Calculated properties

According to r²SCAN+U shifted to the HSE06 gap, monoclinic TiMn3Ca2Sr2O12 (space group #6) has a calculated onset above band gap of 0.26 eV, an onset of direct absorption at 10 per μm of 2.65 eV, a direct absorption at 589 nm of 0.00 per μm and an efficiency of an ideal solar cell 0.5 μm thick by direct absorption of 13.9 %.

According to r2SCAN, β-Ta (space group #136) has a shear modulus of 65.7 GPa, a Young's modulus of 178 GPa, a Poisson ratio of 0.36, a density of 16.3 g/cm³, a hydrostatic bulk modulus of 205 GPa and a universal anisotropy index of 0.36. In the lab, Ta (P42/mnm) shows a density of 16.326 g/cm³ (β). In the lab, Ta (Im-3m) shows a shear modulus of 68.8 GPa (polycrystal, ultrasonic interferometry with X-ray diffraction to 12 GPa), a Poisson's ratio of 0.342 (fiber) and a bulk modulus of 200 GPa (298 K, isothermal). In the lab, Ta (P42/mnm) shows a Young's modulus of 188 GPa (film, nanoindentation).

At the r²SCAN+U+rVV10 level, orthorhombic CrAlO2Cl2 (space group #25) shows an electrons per atom (filled shells, Al 3p) of 0.7, a band centre from the valence band top (filled shells, Al 3p) of -4.83 eV, an electrons per atom (filled shells, Cr 3d) of 4.2, a band centre from the valence band top (filled shells, Cr 3d) of -2.64 eV, an electrons per atom (filled shells, O 2p) of 5.1 and a band centre from the valence band top (filled shells, O 2p) of -4.34 eV.

At the r2SCAN level, trigonal SrYbO2H2Cl2 (space group #156) shows a nearest neighbours (O–H) of 0.97 Å, a nearest neighbours (Yb–O) of 2.39 Å, a nearest neighbours (Sr–O) of 2.43 Å and a nearest neighbours (H–Cl) of 2.71 Å.

At the r²SCAN+rVV10 level, monoclinic USc2K3Te6 (space group #12) shows a mean Bader charge (K) of 0.79 e, a mean Bader charge (Sc) of 1.72 e, a mean Bader charge (U) of 1.72 e and a mean Bader charge (Te) of -1.25 e.

According to r²SCAN+rVV10, orthorhombic BiSnInCa (space group #47) has a unscreened plasma energy of free electrons of 7.09 eV, a least unscreened plasma energy over polarisations of 5.98 eV, a lowest plasmon of 12.07 eV, a plasmonic quality −ε1/ε2 at 633 nm of 0.96, a sunlight absorbed by an opaque piece of 22 % and a daylight through a 10 nm film of 22 %.

According to r2SCAN, tetragonal Ir2ZrSi2 (space group #129) has a nearest neighbours (Ir–Si) of 2.30 Å and a nearest neighbours (Zr–Si) of 3.06 Å.

At the HSE06 level, orthorhombic Am3LaN4 (space group #65) shows a calculated gap of one spin of 1.43 eV.

According to r2SCAN, triclinic Mo2Ba5N7 (space group #2) has an electrons per atom (filled shells, Ba 5p) of 5.9, a band centre from the valence band top (filled shells, Ba 5p) of -13.10 eV, an electrons per atom (filled shells, Mo 4d) of 4.0, a band centre from the valence band top (filled shells, Mo 4d) of -4.00 eV, an electrons per atom (filled shells, N 2p) of 4.3 and a band centre from the valence band top (filled shells, N 2p) of -2.74 eV.

According to r2SCAN, monoclinic RuAg2BaF8 (space group #10) has an energy above hull of 63 meV/atom, a cohesive energy of 4.03 eV/atom and a density of 5.33 g/cm³.

At the r2SCAN level, tetragonal FeCr3V4 (space group #123) shows a colour CIELAB (L*) of 78, a colour CIELAB (a*) of 2, a colour CIELAB (b*) of -4 and a colour CIELAB (C*) of 5.

At the HSE06 level, Ba2MgZrSe5 (space group Cmc21) shows a calculated least direct gap of 1.54 eV, a calculated band gap with spin-orbit coupling of 1.36 eV and a calculated least direct gap with spin-orbit coupling of 1.42 eV.